1. AlP (space group P6<sub>3</sub>mc, No. 186), in the unit cell of AlAs: CHGNet 0.3.0 (machine-learned potential) second-order elastic constant C<sub>44</sub> 15.45 GPa, ν<sub>VRH</sub> 0.177, isotropic aggregate V<sub>P</sub> 4.448 km s⁻¹, shear sound speed (polycrystalline) 2.787 km s⁻¹, Debye temperature derived from elastic moduli 318.8 K; vs observed: unstrained AlP (F-43m): Debye temperature = 687 K (300 K)
2. InAlN<sub>2</sub> (space group P4/nmm, No. 129): PET-OMAD-S (machine-learned potential) second-order elastic constant C<sub>44</sub> 138.2 GPa, ν<sub>VRH</sub> 0.233, isotropic aggregate V<sub>P</sub> 7.375 km s⁻¹, shear sound speed (polycrystalline) 4.351 km s⁻¹, Debye temperature derived from elastic moduli 652.7 K
3. InYN<sub>2</sub> (space group P4/mmm, No. 123), at 3 GPa: PET-OMAD-S (machine-learned potential) second-order elastic constant C<sub>44</sub> 95.15 GPa
4. Bi<sub>2</sub>O<sub>2</sub>Se (space group I4/mmm, No. 139): SevenNet-0 (machine-learned potential) second-order elastic constant C<sub>44</sub> 11.30 GPa
5. Cd<sub>5</sub>MgS<sub>3</sub>Se<sub>3</sub> (space group P3m1, No. 156): PET-OMAD-S (machine-learned potential) second-order elastic constant C<sub>44</sub> 13.37 GPa
6. GaH2F (space group P4/mmm): PET-MAD-S 1.6 (machine-learned potential) second-order elastic constant C<sub>44</sub> 29.25 GPa, ν<sub>VRH</sub> 0.229, isotropic aggregate V<sub>P</sub> 6.454 km s⁻¹, shear sound speed (polycrystalline) 3.826 km s⁻¹, Debye temperature derived from elastic moduli 562.3 K
7. rock-salt SnSb (space group Fm-3m, No. 225): GGA-PBE second-order elastic constant C<sub>44</sub> 13.40 GPa
8. BiLiK<sub>2</sub>Cl<sub>6</sub> (space group P4/mmm, No. 123): GGA-PBE second-order elastic constant C<sub>44</sub> -4.77 GPa
9. Pt<sub>2</sub>NBr (space group P-4m2, No. 115): GGA-PBEsol second-order elastic constant C<sub>44</sub> 6.40 GPa, ν<sub>VRH</sub> 0.434
10. cinnabar HgTe: r²SCAN second-order elastic constant C<sub>44</sub> 14.94 GPa, ν<sub>VRH</sub> 0.205, isotropic aggregate V<sub>P</sub> 1.773 km s⁻¹, shear sound speed (polycrystalline) 1.080 km s⁻¹, Debye temperature derived from elastic moduli 110.9 K; vs observed: HgTe (F-43m): Poisson's ratio = 0.344 (isotropic average of measured elastic constants), longitudinal speed of sound = 2.76 km/s (298 K); HgTe (zincblende, F-43m): Debye temperature = 143 K (T → 0 limit, from elastic constants, ultrasonic pulse superposition)
11. Ir<sub>2</sub>CoSi<sub>6</sub> (space group I4/mmm, No. 139): PET-OMat-S (machine-learned potential) second-order elastic constant C<sub>44</sub> 41.90 GPa
12. VSiC<sub>2</sub> (space group P3m1, No. 156): PET-OMat-S (machine-learned potential) second-order elastic constant C<sub>44</sub> 56.08 GPa, ν<sub>VRH</sub> 0.309, isotropic aggregate V<sub>P</sub> 8.946 km s⁻¹, shear sound speed (polycrystalline) 4.702 km s⁻¹, Debye temperature derived from elastic moduli 702.3 K
13. Al<sub>2</sub>Pt (space group I4/mmm, No. 139): PET-OMat-S (machine-learned potential) second-order elastic constant C<sub>44</sub> 75.01 GPa, ν<sub>VRH</sub> 0.350
14. YCd4BiO4 (space group P4/mmm): GGA-PBE second-order elastic constant C<sub>44</sub> 26.66 GPa, isotropic aggregate V<sub>P</sub> 3.700 km s⁻¹
15. 2H-GaCuO<sub>2</sub> (space group P6<sub>3</sub>/mmc, No. 194): PET-OMAD-S (machine-learned potential) second-order elastic constant C<sub>44</sub> 24.09 GPa, ν<sub>VRH</sub> 0.347, isotropic aggregate V<sub>P</sub> 6.130 km s⁻¹, shear sound speed (polycrystalline) 2.970 km s⁻¹, Debye temperature derived from elastic moduli 448.1 K
16. SnFe<sub>3</sub> (space group Pm-3m, No. 221), in the unit cell of Fe<sub>3</sub>Ga: GGA-PBEsol second-order elastic constant C<sub>44</sub> 159.6 GPa, largest single-site spin moment (m<sub>max</sub>) 2.059 μ_B, ν<sub>VRH</sub> 0.349, isotropic aggregate V<sub>P</sub> 6.532 km s⁻¹, shear sound speed (polycrystalline) 3.142 km s⁻¹, Debye temperature derived from elastic moduli 461.4 K; vs observed: unstrained SnFe3 (P63/mmc): ordered moment = 2.2 μB (for Fe, saturation magnetisation)
17. Cu4SiP10 (space group R3m): MACE-MPA-0 (machine-learned potential) second-order elastic constant C<sub>44</sub> 29.52 GPa, ν<sub>VRH</sub> 0.298, isotropic aggregate V<sub>P</sub> 5.630 km s⁻¹, shear sound speed (polycrystalline) 3.020 km s⁻¹, Debye temperature derived from elastic moduli 391.9 K
18. Sn<sub>2</sub>SSe (space group R-3m, No. 166): MACE-MPA-0 (machine-learned potential) second-order elastic constant C<sub>44</sub> 32.99 GPa, ν<sub>VRH</sub> 0.330, isotropic aggregate V<sub>P</sub> 3.765 km s⁻¹, shear sound speed (polycrystalline) 1.897 km s⁻¹, Debye temperature derived from elastic moduli 212.5 K
19. Al<sub>2</sub>GaTiSb<sub>4</sub> (space group P-4m2, No. 115): PET-OMat-S (machine-learned potential) second-order elastic constant C<sub>44</sub> 14.91 GPa
20. Ga<sub>2</sub>CuInO<sub>4</sub> (space group P-6m2, No. 187): GGA-PBE second-order elastic constant C<sub>44</sub> 36.80 GPa, ν<sub>VRH</sub> 0.298, isotropic aggregate V<sub>P</sub> 5.847 km s⁻¹, shear sound speed (polycrystalline) 3.138 km s⁻¹, Debye temperature derived from elastic moduli 452.0 K
21. ScAgCs<sub>2</sub>Cl<sub>6</sub> (space group P4/mmm, No. 123): GGA-PBEsol second-order elastic constant C<sub>44</sub> 9.60 GPa, ν<sub>VRH</sub> 0.265, isotropic aggregate V<sub>P</sub> 3.312 km s⁻¹, shear sound speed (polycrystalline) 1.874 km s⁻¹, Debye temperature derived from elastic moduli 203.6 K
22. Sn<sub>2</sub>AuNi<sub>2</sub>Cu (space group P-3m1, No. 164): PET-OMat-S (machine-learned potential) second-order elastic constant C<sub>44</sub> 18.32 GPa, ν<sub>VRH</sub> 0.432, isotropic aggregate V<sub>P</sub> 3.612 km s⁻¹, shear sound speed (polycrystalline) 1.246 km s⁻¹, Debye temperature derived from elastic moduli 168.6 K
23. Co<sub>2</sub>P (space group Fm-3m, No. 225): GGA-PBE second-order elastic constant C<sub>44</sub> 90.94 GPa, ν<sub>VRH</sub> 0.286, isotropic aggregate V<sub>P</sub> 7.226 km s⁻¹, shear sound speed (polycrystalline) 3.957 km s⁻¹, Debye temperature derived from elastic moduli 581.6 K
24. MoHfN<sub>2</sub> (space group P3m1, No. 156): MACE-MPA-0 (machine-learned potential) second-order elastic constant C<sub>44</sub> 121.8 GPa, ν<sub>VRH</sub> 0.308, isotropic aggregate V<sub>P</sub> 6.213 km s⁻¹, shear sound speed (polycrystalline) 3.271 km s⁻¹, Debye temperature derived from elastic moduli 487.0 K
25. AlYO3 (space group P3m1): SevenNet-l3i5 (machine-learned potential) second-order elastic constant C<sub>44</sub> 39.54 GPa, ν<sub>VRH</sub> 0.292, isotropic aggregate V<sub>P</sub> 5.652 km s⁻¹, shear sound speed (polycrystalline) 3.064 km s⁻¹, Debye temperature derived from elastic moduli 437.3 K; vs observed: AlYO3 (Pnma): longitudinal speed of sound = 8.127 km/s (isotropic value from measured K); AlYO3 (perovskite structure, Pnma): transverse speed of sound = 4.57 km/s (polycrystal)
26. double perovskite InAgCs<sub>2</sub>Br<sub>6</sub> (space group Fm-3m, No. 225): PBE+D3 second-order elastic constant C<sub>44</sub> 11.87 GPa, ν<sub>VRH</sub> 0.324
27. Mo: GGA-PBE second-order elastic constant C<sub>44</sub> 101.9 GPa; vs observed: C44 = 109.2 GPa (single crystal, 273 K)
28. TaNb2VN4 (space group R3m): PET-OMat-S (machine-learned potential) second-order elastic constant C<sub>44</sub> 112.0 GPa, ν<sub>VRH</sub> 0.358, isotropic aggregate V<sub>P</sub> 6.234 km s⁻¹, shear sound speed (polycrystalline) 2.931 km s⁻¹, Debye temperature derived from elastic moduli 447.7 K
29. Ge3SSeTe (space group P3m1): PET-OMat-S (machine-learned potential) second-order elastic constant C<sub>44</sub> 25.77 GPa, ν<sub>VRH</sub> 0.264, isotropic aggregate V<sub>P</sub> 3.400 km s⁻¹, shear sound speed (polycrystalline) 1.925 km s⁻¹, Debye temperature derived from elastic moduli 219.6 K
30. AlSc<sub>3</sub>LuN<sub>5</sub> (space group R3m, No. 160): MACE-MPA-0 (machine-learned potential) second-order elastic constant C<sub>44</sub> 140.4 GPa, ν<sub>VRH</sub> 0.213, isotropic aggregate V<sub>P</sub> 8.151 km s⁻¹, shear sound speed (polycrystalline) 4.919 km s⁻¹, Debye temperature derived from elastic moduli 722.3 K
31. NbC (space group P63/mmc): PET-OMAD-S (machine-learned potential) second-order elastic constant C<sub>44</sub> 138.4 GPa, ν<sub>VRH</sub> 0.265, isotropic aggregate V<sub>P</sub> 7.960 km s⁻¹, shear sound speed (polycrystalline) 4.500 km s⁻¹, Debye temperature derived from elastic moduli 661.8 K; vs observed: NbC (Fm-3m): Poisson's ratio = 0.22 (experiment of Brown et al. 1966), Debye temperature = 790 K (calorimetric, T³ term of the low-temperature heat capacity)
32. HfAl<sub>2</sub>SrO<sub>6</sub> (space group P4/mmm, No. 123): MACE-MPA-0 (machine-learned potential) second-order elastic constant C<sub>44</sub> 110.7 GPa, ν<sub>VRH</sub> 0.256, isotropic aggregate V<sub>P</sub> 6.981 km s⁻¹, shear sound speed (polycrystalline) 3.999 km s⁻¹, Debye temperature derived from elastic moduli 608.1 K